Calculated properties

- CsK4CuO2Se (P4/mmm), +0.75% uniaxial strain along [001]: r2SCAN+D3(BJ)-ATM calculated energy gap 1.45 eV
- Zn4CdSe4Te (Imm2, No. 44): mBJ calculated energy gap 1.88 eV
- HfTiCN (Pmma): HSE calculated energy gap 0.00 eV
- ScGaN2 (R3m): PBEsol0 calculated energy gap 3.93 eV
- Ba4N2HI (R-3m, No. 166): r2SCAN+rVV10 calculated energy gap 1.33 eV
- chalcopyrite magnesium silicon phosphide, -0.75% strain applied along the [001] axis: DD-r2SCANH calculated energy gap 2.11 eV; vs experiment: unstrained MgSiP2 (chalcopyrite, I-42d): band gap 2.34 eV (UV-vis-NIR transmittance)
- Ta2WMo (F-43m): HSE calculated energy gap 0.00 eV
- Cu4Ni (I4/m, No. 87), with the lattice vectors of PdCu4: LDA calculated energy gap 0.00 eV; vs experiment: unstrained Cu0.8Ni0.2 (alloy): band gap 0 eV (metallic, no gap)